[PET-OMAD-S (machine-learned potential)] Sc6Al2CN (space group Fm-3m), +1.2% uniaxial strain along [111]: volume = 17.4 Å3/atom
[r2SCAN] monoclinic MgCu2In2S5 (space group Cm), +4.5% isotropic strain within the (010) plane (remark: without LO-TO splitting): highest Γ-point phonon frequency = 347 cm^-1
[r2SCAN+rVV10] CuBi2F8 (space group C2/m): formation energy = -2.40 eV/atom
[r2SCAN] rhombohedral ordered Mg0.8Zn0.2Se (space group R3m), under an applied pressure of 6 GPa: unit-cell parameter a = 4.030 angstrom, lattice constant c = 49.58 angstrom, D_calc = 3.983 g cm⁻³, mean nearest-neighbour distance = 2.459 angstrom, min. Mg–1NN distance = 2.476 angstrom, longest center-to-vertex distance in the Mg coordination polyhedron = 2.496 angstrom
[r2SCAN] CdIn2SiO6 (space group R3), +1.5% biaxial strain in the (0001) plane: unit-cell parameter a = 5.387 angstrom, lattice constant c = 13.90 angstrom, D_calc = 6.648 g cm⁻³, mean nearest-neighbour distance = 1.925 angstrom, min. O–1NN distance = 1.812 angstrom, longest center-to-vertex distance in the O coordination polyhedron = 1.850 angstrom
[r2SCAN] tetragonal KGaSnS4 (space group I-4): unit-cell parameter a = 6.774 angstrom, lattice constant c = 8.679 angstrom, D_calc = 2.967 g cm⁻³, mean nearest-neighbour distance = 2.426 angstrom [lab value: KGaSnS4 (cubic, Pa-3): density = 3.19 g/cm³ (X-ray density)]
[optB86b-vdW] monoclinic CaAl2O4 (space group P21/m): volume = 10.4 Å3/atom [lab value: CaAl2O4 (P21/c): volume = 12.73 Å³/atom (diffraction)]
[SevenNet-l3i5 (machine-learned potential)] tetragonal Mn2P (space group P4/nmm) (remark: not the ground state): lowest Γ-point phonon frequency excluding acoustic modes (imaginary reported as negative) = 109.6 cm^-1
[PBEsol] trigonal Be3Hg2ZnS6 (space group P3m1) (remark: without LO-TO splitting): highest Γ-point phonon frequency = 635 cm^-1
[sX-LDA] hexagonal In (space group P63/mmc), P63/mmc symmetry prior to optimization (remark: doubtful): average electron speed at the Fermi level = 13.47 10⁵ m/s
[PBEsol] orthorhombic ordered Zn0.75Hg0.25S0.25Se0.5Te0.25 (space group Pmm2): m_h* (harmonic average over directions) = 0.134 m_0, Hill shear modulus = 24.18 GPa, isotropic Young's modulus in the Voigt–Reuss–Hill (VRH) scheme = 63.94 GPa, highest Γ-point phonon frequency of the simulation cell = 308.9 cm^-1, excess enthalpy over a mechanical mixture of Pmm2 Hg4SSe2Te and Pmm2 Zn4SSe2Te = 13.06 meV per atom, Poisson's ratio ν_H in the Hill approximation = 0.322
[rVV10] tetragonal Zr2NbTe2 (space group I4/mmm): lowest Γ-point phonon frequency excluding acoustic modes (imaginary reported as negative) = 54.62 cm^-1
[HSE06] CsRb3Pb4I12 (space group Pm): calculated band-gap energy = 3.13 eV
[HSE06] trigonal Cd5HgSe4Te2 (space group P3m1), [11-20] axis strained uniaxially by +3%: calculated E_g^dir = 0.477 eV, total energy per atom referenced to zero strain = 3.604 meV per atom, longitudinal stress in uniaxial tension (+) or compression (−) = 1.232 GPa
[r2SCAN+rVV10] rhombohedral Ba2NiHg (space group R3m), at the lattice parameters of Ba2NiZn: calculated band-gap energy = 0.00 eV
[r2SCAN] NiAs-type MgTe (space group P63/mmc): calculated band-gap energy = 1.40 eV [lab value: MgTe (phase not stated): band gap = 3.49 eV]
[r2SCAN] Rb2LiIrI6 (space group P-3m1), at 2 GPa: calculated band-gap energy = 1.54 eV
[HSE06] orthorhombic Sr2CdO3 (space group Immm), at the lattice parameters of Ca2CdO3: calculated E_g^dir = 4.431 eV
[HSE06] rhombohedral La2PdZnO6 (space group R-3): CBM effective mass = 1.08 m_0
[rVV10] orthorhombic CuSn3O4 (space group Pmm2): density of electronic states g(E) within roughly 0.2 eV on either side of the Fermi level = 0.215 states/eV per atom, Hill shear modulus = 21.17 GPa, isotropic Young's modulus in the Voigt–Reuss–Hill (VRH) scheme = 53.02 GPa, Poisson's ratio ν_H in the Hill approximation = 0.253
[r2SCAN] Si7C (space group Pmm2), -2.4% uniaxial strain along [100], other dimensions held: calculated band-gap energy = 0.00 eV
[r2SCAN] PtS (space group P42/m), +1.5% biaxial strain in the (001) plane, other dimensions held: calculated band-gap energy = 0.42 eV [lab value: unstrained PtS (P42/mmc): band gap = 0.64 eV (thermal gap)]
[PBEsol] tetragonal Pb3ZrTi2O9 (space group P4mm) (remark: doubtful: it relaxed to a cell whose proportions differ from the given one's by over 8%): stiffness matrix element C13 = 85.54 GPa, stiffness matrix element C33 = 84.38 GPa, stiffness matrix element C44 = 33.06 GPa, Poisson's ratio ν_H in the Hill approximation = 0.317, isotropic aggregate V_P = 4.463 km s⁻¹, polycrystalline shear wave velocity = 2.310 km s⁻¹
[SCAN+rVV10] HfZr2S6 (space group P-31m): volume = 22.8 Å3/atom
[r2SCAN] Ni3Sn (space group I4/mmm), -2% biaxial strain in the (110) plane: out-of-plane strain normal to (110) = 2.339 %
[PBEsol] tetragonal HfPtPdZn (space group I-4m2): stiffness matrix element C13 = 167.5 GPa, stiffness matrix element C33 = 278.7 GPa, stiffness matrix element C44 = 77.16 GPa, Poisson's ratio ν_H in the Hill approximation = 0.368
[M06-HF] monoclinic Li2YAlSeS3 (space group Pm): calculated band-gap energy = 6.81 eV
[PBEsol] trigonal In3P2Sb (space group P3m1): volume = 28.3 Å3/atom
[HSE06] orthorhombic Hf3Se (space group Cmcm): volume = 20.1 Å3/atom
[BLYP] hexagonal KAgF2 (space group P63/mmc), -1.5% isotropic strain within the (11-20) plane: calculated band-gap energy = 1.68 eV
[HSE06] orthorhombic LaYRu2Co2B4 (space group C222), [100] axis strained uniaxially by +1.5%: density of electronic states g(E) within roughly 0.2 eV on either side of the Fermi level = 0.104 states/eV per atom, total energy per atom referenced to zero strain = 3.143 meV per atom, longitudinal stress in uniaxial tension (+) or compression (−) = 4.789 GPa
[HSE06] triclinic Na2InSbI5Br (space group P1): calculated band-gap energy = 1.75 eV